According to HISS, MgNb2S4 in Pnnm has a calculated electronic band gap of 1.1 eV.
According to r²SCAN, a (100) slab of SrCuCrAs2 in No. 119 (4.0 Å film) has a surface energy per unit area of 0.7 J/m2.
At the r²SCAN level, a neutral Sb interstitial in Ti6CSb2 in P-62m (27-atom cell) shows a max. displacement of host atoms of 1.865 Å.
According to r²SCAN, Au2GaTe3 in Cc has a shortest interatomic distance d_min of 2.633 Å.
According to r²SCAN, a neutral vacancy on the boron sublattice (site 1 of 3) in Ti3WMo2B4 in No. 38 (30-atom cell) has a max. displacement of host atoms of 0.071 Å.
According to r²SCAN, a neutral vacancy on the aluminum sublattice (site 2 of 2) in Ba2Al3 in No. 2 (30-atom cell) has a density of states within about 0.4 eV of the Fermi energy of 0.563 states/eV per atom.
According to GGA-PBEsol, a (101) slab of MgTi2Ga2 in No. 127 (9.2 Å film) has a density of states within about 0.2 eV of the Fermi energy of 0.860 states/eV per atom.
According to r²SCAN+SOC, a neutral vacancy on the zirconium sublattice (site 3 of 4) in Zr7CN6 in No. 12 (42-atom cell) has a density of states within about 0.4 eV of the Fermi energy of 0.271 states/eV per atom.
At the DFT-LDA level, a neutral In vacancy (site 3 of 3) in In3Ga2N5 in Cm (30-atom cell) (remark: doubtful: the moment doesn't fit the electron count, so bands are partly filled on this k-mesh) shows a M_tot per cell of 2.751 μ_B and a maximum local spin moment of 0.714 μ_B.
According to r²SCAN, Sc substituting for Al in γ-TiAl in P4/mmm (1 in 16) has a lattice constant a of 2.838 Å, a c lattice constant of 4.050 Å, a ⟨dNN⟩ (dopant site, 12-fold coordination) of 2.896 Å and a ΔV/V (per-atom volumes) of 1.580 %.
At the OFR2 level, a (100) slab of InP in No. 136 (17.9 Å film) shows an electron affinity χ of 4.1 eV. As measured, InP (F-43m) has an electron affinity of 4.3 eV ((100) face, cleaned and annealed surface, UV photoemission).
According to HSE, the (11-20) surface of SrCaNCl in R3m (7.5 Å film) has a surface energy per unit area of 0.8 J/m2.
According to HSE12, the (10-10) surface of MnNi3Zn2 in P-3m1 (7.0 Å film) has a calculated electronic band gap of 0.0 eV.
According to r²SCAN+SOC, an erbium-on-tin substitution in Ti2Sn in No. 194 (25% Er) (remark: doubtful: the cells may be in different spin or electronic states, so their differences needn't come from the stated change) has a density of states within about 0.4 eV of the Fermi energy of 0.890 states/eV per atom.
At the DFT-LDA level, a (11-20) slab of TlCrVI6 in No. 149 (14.2 Å film) shows a valence band maximum below the vacuum level of 5.0 eV.
At the r²SCAN+rVV10 level, vacancy-ordered double perovskite Rb2ZrCl6 shows a formation energy from the elements of -2.4 eV atom⁻¹.
At the optB88-vdW level, Ti3TaNb in C2/m (remark: doubtful: it includes the strain energy of another functional's geometry) shows a formation energy from the elements of 0.0 eV atom⁻¹.
At the HSE level, Na substituting for Si (site 2 of 2) in 4H-SiC in P63mc (1 in 16) (remark: doubtful) shows a calculated largest gap near EF of 0.965 eV, a M_tot per cell of 0.500 μ_B and a maximum local spin moment of 0.127 μ_B. In experiments on undoped SiC (4H polytype, P63mc), the band gap is 3.26 eV.
According to r²SCAN, a lithium-on-gold substitution (site 6 of 7) in Pd2Au7CuSn6 in No. 6 (1 in 14) (remark: doubtful: the reference from which the result counts may be unsound) has a ΔV/V (per-atom volumes) of -2.021 %.
According to r²SCAN, a (100) slab of SrMg2PtGa in No. 107 (4.4 Å film) (remark: doubtful) has a density of states within about 0.2 eV of the Fermi energy of 0.485 states/eV per atom.
At the rVV10 level, a 2D slab of InSb5Se4Te5 in No. 8 (2 layers) shows an energy of cleavage of 0.4 J/m2.
At the GGA-PBEsol level, a gallium-on-cadmium substitution in ordered Mg0.75Cd0.25S in No. 215 (1 in 8) (remark: doubtful: the moment doesn't fit the electron count, so bands are partly filled on this k-mesh) shows a M_tot per cell of 0.750 μ_B and a maximum local spin moment of 0.186 μ_B.
At the GGA-PBEsol level, a gold-on-aluminum substitution (site 5 of 5) in TiAl3 in No. 139 (8.33% Au) shows a density of states within about 0.4 eV of the Fermi energy of 0.482 states/eV per atom.
At the WC level, a gallium-on-copper substitution in Cu2Al3 in No. 164 (1 in 12) shows a density of states within about 0.4 eV of the Fermi energy of 0.297 states/eV per atom.